{"compound": "orthorhombic GeSe2 (germanium(IV) selenide)", "space_group": "Fdd2, No. 43", "system": "-1.2% biaxial strain parallel to (100)", "method": "DFT-r2SCAN", "theoretical lowest direct bandgap [eV]": 1.980, "experimental value": "unstrained GeSe2 (P21/c): band gap 2.5 eV (crystalline)"}
{"compound": "monoclinic PtHfS4", "space_group": "P2/m, No. 10", "method": "rev-vdW-DF2", "theoretical lowest direct bandgap [eV]": 0.892}
{"compound": "stannite copper cadmium tin sulphide", "method": "DFT-HSE06", "theoretical lowest direct bandgap [eV]": 1.234, "experimental value": "band gap 1.24 eV (stannite, 300 K, direct, average or recommended value)"}
{"compound": "monoclinic ordered Cu2CdSn0.5Si0.5SSe3", "space_group": "Cm, No. 8", "system": "under uniaxial strain of +3% in the [001] direction", "method": "DFT-HSE06", "theoretical lowest direct bandgap [eV]": 1.140, "energy difference ΔE with respect to the unstrained lattice [meV/atom]": 4.180, "axial stress under uniaxial loading (tensile positive) [GPa]": 2.059}
{"compound": "monoclinic PdPbSe2O6", "space_group": "C2/c, No. 15", "method": "DFT-PBEsol", "theoretical lowest direct bandgap [eV]": 1.833}
{"compound": "triclinic C7H9NO2S", "space_group": "P1, No. 1", "system": "at 3 gigapascals", "method": "DFT (LDA)", "theoretical lowest direct bandgap [eV]": 3.796}
{"compound": "Cd2Hg3Se2TeS2", "space_group": "Pm", "system": "at 4.5 GPa", "method": "DFT-HSE06", "theoretical lowest direct bandgap [eV]": 0.638}
{"compound": "chalcopyrite silver aluminum diselenide", "system": "+0.5% biaxial strain parallel to (001)", "method": "DD-RSH-CAM", "theoretical lowest direct bandgap [eV]": 2.666, "experimental value": "unstrained AgAlSe2 (chalcopyrite, I-42d): band gap 2.55 eV"}
{"compound": "orthorhombic Sn2MgSe3", "space_group": "Immm, No. 71", "method": "M06-HF", "theoretical lowest direct bandgap [eV]": 4.566}
{"compound": "orthorhombic ordered Cs2AgP0.5As0.5", "space_group": "Amm2, No. 38", "method": "revPBE0", "theoretical lowest direct bandgap [eV]": 2.394}
{"compound": "tetragonal Tl2SCl4Br2", "space_group": "I4/mmm, No. 139", "method": "GLLB-SC", "theoretical lowest direct bandgap [eV]": 3.324}
{"compound": "tetragonal NaCs2SbClF5", "space_group": "I4mm, No. 107", "method": "optB88-vdW", "theoretical lowest direct bandgap [eV]": 4.045}
{"compound": "tetragonal ZrCu4S4", "space_group": "I-42m, No. 121", "method": "DFT-HSE06", "theoretical lowest direct bandgap [eV]": 2.946, "median photon energy hν for optical transitions [eV]": 5.418}
{"compound": "orthorhombic C5H6IN3O2", "space_group": "P212121, No. 19", "method": "r2SCAN+D3(BJ)", "theoretical lowest direct bandgap [eV]": 1.717, "experimental value": "optical gap 2.53 eV (UV-Vis transmission cutoff)"}
{"compound": "tetragonal SnAg2SrSe4", "space_group": "I-42m, No. 121", "method": "DFT-HSE06", "remark": "doubtful", "theoretical lowest direct bandgap [eV]": 1.340}
{"compound": "rhombohedral GeI3", "space_group": "R-3, No. 148", "system": "-1.5% biaxial strain parallel to (10-10)", "method": "HSE06+D3", "theoretical lowest direct bandgap [eV]": 2.954, "energy difference ΔE with respect to the unstrained lattice [meV/atom]": 0.780, "average in-plane normal stress (+ tensile, − compressive) [GPa]": -0.163}
{"compound": "C2H10N2O5", "space_group": "P21212", "method": "DD-RSH-CAM", "theoretical lowest direct bandgap [eV]": 8.255}
{"compound": "B2AsSb", "space_group": "R3m", "method": "BEEF-vdW", "theoretical lowest direct bandgap [eV]": 1.021}
{"compound": "CaZnSeTe", "space_group": "R3m", "method": "GW (G0W0@r2SCAN)", "theoretical lowest direct bandgap [eV]": 1.461}
{"compound": "monoclinic AgLiSiSSe2", "space_group": "P21, No. 4", "method": "DFT-HSE06", "theoretical lowest direct bandgap [eV]": 3.070, "median photon energy hν for optical transitions [eV]": 6.909}
{"compound": "rhombohedral BiInLiCs", "space_group": "R3m, No. 160", "method": "DFT-HSE06", "theoretical lowest direct bandgap [eV]": 0.758, "directionally averaged hole effective mass (harmonic mean) [m0]": 0.271}
{"compound": "rhombohedral LaCsS2", "space_group": "R-3m, No. 166", "system": "+1.6% biaxial strain parallel to (11-20)", "method": "LDA (VWN)", "theoretical lowest direct bandgap [eV]": 2.488}
{"compound": "tetragonal MgLa2BaS5", "space_group": "I4/mcm, No. 140", "system": "under uniaxial strain of +1% in the [110] direction", "method": "DFT-HSE06", "theoretical lowest direct bandgap [eV]": 2.323}
{"compound": "La2PbSnO6", "space_group": "R3", "method": "DFT-r2SCAN", "theoretical lowest direct bandgap [eV]": 3.253}